Simulation summary

According to GGA-PBEsol, Zn2Ca in Imma (at 3 GPa) has an a of 4.444 Å, a cell length b of 7.111 Å, a c-axis lattice parameter of 7.249 Å, a mass per unit volume of 4.954 g/cm^3, an average nearest-neighbor distance of 2.702 Å and a smallest first-neighbour distance of calcium of 3.027 Å. Experimentally, Zn2Ca (Imma) has a = 4.591, b = 7.337, c = 7.667 Å (on the paper's own axes). According to GGA-PBE, PbGeSeS3 in P1 (in the unit cell of SnGeSeS3) (remark: doubtful) has a CBM effective mass of 0.29 mₑ. According to GGA-PBEsol, RbInS2 in I4/mcm (remark: without LO-TO splitting) has an ω_max(Γ) of 330 1/cm. According to r²SCAN, Tl8WSSe6 in P3m1 (remark: doubtful: it includes the strain energy of another functional's geometry) has a formation enthalpy of 0.03 eV/atom. According to AM05, Ti3Zr2N5 in R-3m has an average volume per atom of 10.3 Å^3/atom. At the GGA-PBEsol level, Cd4Se3Te in Cm (+3.38% shear strain between [010] and [100]) (remark: doubtful: the gap is so narrow that the bands may be inverted) shows a CBM effective mass of 0.04 mₑ. At the LDA (VWN) level, Sn2NiCu3Ag2 in Pm shows a computed E_g of 0.00 eV. At the r²SCAN level, Nb2TaN3 in Pmn2_1 (biaxial ε_∥ = -1.6%, (001) plane) shows a distance from Nb to its farthest first-shell neighbor of 2.234 Å and a lattice strain perpendicular to the (001) planes of 0.928 %. According to r2SCAN+rVV10, SnGe2Sb2S6 in R3m has an average volume per atom of 23.4 Å^3/atom. At the GGA-PBEsol level, NbLi3S4 in P-43m (biaxial ε_∥ = +1.5%, (001) plane) (remark: doubtful) shows a hole effective mass (harmonic mean over directions) of 2.032 mₑ. According to GGA-PBEsol, InAl3 in I4/mmm (ε_biax = +2% in the (001) plane, all other strains zero) has an average nearest-neighbor distance of 2.999 Å, a smallest first-neighbour distance of aluminum of 2.999 Å and a distance from Al to its farthest first-shell neighbor of 3.051 Å. According to GGA-PBE, Zr2HfCN2 in P3m1 has an a of 3.268 Å, a c-axis lattice parameter of 7.984 Å, a mass per unit volume of 9.018 g/cm^3, an average nearest-neighbor distance of 2.292 Å, a smallest first-neighbour distance of hafnium of 2.280 Å and a distance from Hf to its farthest first-shell neighbor of 2.322 Å. According to GGA-PBEsol, Co9WTa2 in R3m has a formation enthalpy of -0.23 eV/atom. At the DFT-LDA level, Ga2Al2P3As in Pm (under uniaxial strain of -0.8% in the [100] direction) shows a hole effective mass (harmonic mean over directions) of 0.301 mₑ, an energy relative to the unstrained structure of 0.680 meV per atom and a uniaxial tensile stress (negative in compression) of -1.313 GPa. At the GGA-PBE level, Al3GaPd2 in Fmm2 shows a N(E) within ~0.2 eV of E_F of 0.396 states/eV per atom. At the DFT-LDA level, ZnCdSe2 in R3m shows a computed direct band gap of 0.480 eV. Experiment gives ZnCdSe2 (alloy, F-43m) a band gap of 2.1 eV (experimental value quoted from Adachi's 2009 compilation).